Computed values

| compound | symmetry | system | functional | remark | result | lab value |
|---|---|---|---|---|---|---|
| Mn2FeLiO6 | R3, no. 146 | - | r2SCAN meta-GGA | doubtful: it includes the strain energy of another functional's geometry | E_f -2.01 eV/atom | - |
| PtHfSe3Te | - | ultrathin sheet, biaxial in-plane strain ε = +1.6% | DFT-LDA | doubtful | ionization potential (IP) 4.82 eV | - |
| AlGa2ScO6 | P4/mmm, no. 123 | at 3 GPa | GGA-PBE | - | density of states within about 0.2 eV of the Fermi energy 0.611 states/eV per atom | - |
| PdP2 | C2/c, no. 15 | +1.5% biaxial strain parallel to (001) | GGA-PBEsol | doubtful: the gap is so narrow that the bands may be inverted | electron effective mass m* 0.21 m_0 | - |
| InAsSTe2 | - | ultrathin sheet | PW91 | doubtful | ionization potential (IP) 5.69 eV | - |
| filled skutterudite Fe4CeP12 | - | - | RPBE | doubtful: it includes the strain energy of another functional's geometry | E_f -0.55 eV/atom | - |
| tetragonal WO3 | P4/nmm, no. 129 | -1% biaxial strain parallel to (001) | GGA-PBE | without LO-TO splitting | top zone-centre optical mode 1060 cm-1 | - |
| Al2Mo | I4/mmm, no. 139 | - | GGA-PBEsol | - | lowest zone-center optical phonon frequency (negative if imaginary) 248.2 cm-1 | - |
| HfW3Si8 | Cmmm | - | PET-OMAD-S (machine-learned potential) | - | B_0 192 GPa | - |
| SnSrO2 | P4mm, no. 99 | - | PBE+D3(BJ) | - | average volume per atom 16.8 Å³/atom | - |
| L10 ZnPd | - | - | PW91 | without LO-TO splitting | top zone-centre optical mode 177 cm-1 | - |
| Zn2HgBeTe4 | C2, no. 5 | (001) in-plane biaxial strain of +2.4%, no out-of-plane cell relaxation | GGA-PBEsol | - | average nearest-neighbour interatomic distance 2.630 Å; min. Hg–1NN distance 2.812 Å; largest Hg–ligand distance in the first coordination shell 2.829 Å | - |
| Ti2Sr2Sb2OF2 | I4/mmm, no. 139 | +1% biaxial strain parallel to (001) | GGA-PBE | - | lattice constant a 4.153 Å; lattice parameter c 21.06 Å; crystal density 5.197 g/cc; average nearest-neighbour interatomic distance 2.449 Å; min. F–1NN distance 2.506 Å; largest F–ligand distance in the first coordination shell 2.506 Å | unstrained Ti2Sr2Sb2OF2 (I4/mmm): a = 4.109 Å |
| Al3InO6 | R3, no. 146 | -2% biaxial strain parallel to (0001) | MACE-MPA-0 (machine-learned potential) | - | average volume per atom 9.4 Å³/atom | - |
| WSSe | - | sheet, +4% uniaxial strain along a shortest lattice vector | vdW-DF-C09 | - | CBM depth below vacuum 3.97 eV | - |
| In2Sc4YN7 | Cm, no. 8 | +1.2% uniaxial strain parallel to [010] | GGA-PBEsol | - | theoretical band gap 0.78 eV | - |